Calculated properties

1. AlN (aluminum nitride) (Cmc21), Cd_Al, under +3% of biaxial strain in the (10-10) plane, 12.5% Cd: PBE+D3 calculated largest energy gap near the Fermi level 2.583 eV, calculated HOMO-LUMO gap 0.000 eV; vs experiment: undoped AlN (phase not stated): band gap 6.28 eV (5 K, direct, optical absorption)
2. Ti2Zr2TeSe7, free-standing 2D crystal: DFT (LDA) enthalpy of mixing from the two-dimensional end members ZrTiSe4 and ZrTiTe4 of the same structure type -4.325 meV per atom
3. Ta2Zr3C5 (C2/m), V_C^{0} (site 2 of 3), 30-atom cell, from the pure elements: PET-OMat-S (machine-learned potential) energy of formation 0.82 eV
4. VSi3C4 (P3m1), Vac_Si^{0} (site 2 of 3), 32-atom cell, from the pure elements: MACE-MPA-0 (machine-learned potential) energy of formation 5.71 eV
5. corundum-type titanium(III) oxide, (10-11) face, 8.3 Å film: PBE+U electron work function 3.49 eV; vs experiment: Ti2O3 (R-3c): work function 3.9 eV (single crystal, (10-12) face, UHV cleaved)
6. MgZnGeO4 (Imma), Cu substituting for Zn, 1 in 4: DFT-r2SCAN net μ_spin per cell 1 Bohr magnetons, maximum local spin moment 0.686 Bohr magnetons
7. CoTiSi (Pnma): DFT-PBEsol mean atomic volume 12.7 Å3/atom
8. SnCdF6 (R-3), Cd_Sn^{0}, under +1.2% of biaxial strain in the (0001) plane, 32-atom cell: DFT-r2SCAN maximum local spin moment 0.306 Bohr magnetons
9. C40 niobium disilicide, (0001) face, 6.6 Å film: DFT-PBEsol calculated energy gap 0.00 eV; vs experiment: bulk NbSi2 (P6222): band gap 0 eV (a metal, no gap)
10. Pt2SrBaSb6 (C2), V_Pt^{0} (site 2 of 2), 30-atom cell: DFT-PBE average displacement of first-nearest-neighbor atoms away from the defect site 0.060 Å, max. displacement of host atoms 0.206 Å
11. GeSi2O6 (C2), Al substituting for Ge, 16.7% Al: DFT-PBE net μ_spin per cell 1 Bohr magnetons, maximum local spin moment 0.152 Bohr magnetons
12. Zn2SO (P-4m2): PET-OMAD-S+D3(BJ) (machine-learned potential) mean atomic volume 14.8 Å3/atom